With SCAN, we obtain for Pb3BiV3O12 [Cc, no. 9] a formation energy from the elements of -2.06 eV atom⁻¹. With HSEsol, we obtain for LaRh [Cmcm, no. 63] a V/N of 22.7 Å^3/atom. Calculations on CdI2-type ZrSe2 with BEEF-vdW yield a V/N of 28.0 Å^3/atom. Calculations on EuBiW2O9 [Pnma, no. 62] with r2SCANh yield a lattice parameter a of 32.281 Å, a lattice parameter b of 5.648 Å and a cell parameter along the c axis of 3.992 Å. In the lab, EuBiW2O9 (Pnma) shows a = 32.295, b = 5.652, c = 3.985 Å (293 K, diffraction, on the paper's own axes). Calculations on chalcopyrite CuGaS2 with revPBE+D3 yield a highest phonon frequency as q → 0 including the nonanalytic term of 396 cm-1. With r2SCAN+D4, we obtain for layered Cs3Sb2I9 a formation energy from the elements of -1.02 eV atom⁻¹. Calculations on NaInSe2 [R-3m, no. 166] with r²SCAN yield an atomization energy per atom of 3.14 eV atom⁻¹. With BEEF-vdW, we obtain for rock salt RbBr [Fm-3m, no. 225] a G_iso of 6.49 GPa, an orientation-averaged Young's modulus of 16.5 GPa, an isotropic Poisson's ratio of 0.272, an elastic stiffness constant C11 of 28.5 GPa, an elastic stiffness constant C12 of 3.9 GPa and an elastic stiffness constant C13 of 3.9 GPa. In experiments on it, the shear modulus is 6.35 GPa (rock salt, single crystal, 300 K, Hill average of measured single-crystal constants, ultrasonic pulse), the Young's modulus is 16.71 GPa (NaCl structure, polycrystal, 298 K, Voigt-Reuss-Hill average of single-crystal constants, from single-crystal elastic constants), the Poisson's ratio is 0.298 (rock salt, single crystal, 295 K, Hill average of single-crystal constants, ultrasonic pulse), the C11 is 31.7 GPa (single crystal, 298 K, adiabatic) and the C12 is 4.73 GPa (single crystal, 220 K). Calculations on hexagonal La2O3 with HSE06 yield a G_iso of 41.7 GPa, an orientation-averaged Young's modulus of 112 GPa, an isotropic Poisson's ratio of 0.347, an elastic stiffness constant C11 of 215 GPa, an elastic stiffness constant C12 of 127 GPa and an elastic stiffness constant C13 of 83.4 GPa. With RPBE, we obtain for Y3Fe5O12 [Ia-3d, no. 230] a G_iso of 62.2 GPa, an orientation-averaged Young's modulus of 162 GPa, an isotropic Poisson's ratio of 0.298, an elastic stiffness constant C11 of 213 GPa, an elastic stiffness constant C12 of 93.2 GPa and an elastic stiffness constant C13 of 93.2 GPa. When it is measured, the shear modulus is 78.1 GPa (garnet, 296 K, Hill average of single-crystal stiffnesses), the Young's modulus is 200 GPa (microwave ferrite substrate), the Poisson's ratio is 0.295 (garnet, 298 K, Hill average of single-crystal stiffnesses), the C11 is 269 GPa (single crystal) and the C12 is 110.6 GPa (298 K, ultrasonic velocities). Calculations on Li2CdGeS4 [Pmn21] (on the r2SCAN structure) with evGW0 yield a calculated electronic band gap of 4.30 eV. In the lab, it shows a band gap of 3.1 eV (powder, diffuse reflectance). Calculations on monoclinic Li2ZrO3 [C2/c, no. 15] with optB88-vdW yield a formation energy from the elements of -3.00 eV atom⁻¹. When Li2ZrO3 (C2/c) is measured, the formation enthalpy is -1760.2 kJ/mol (298.15 K).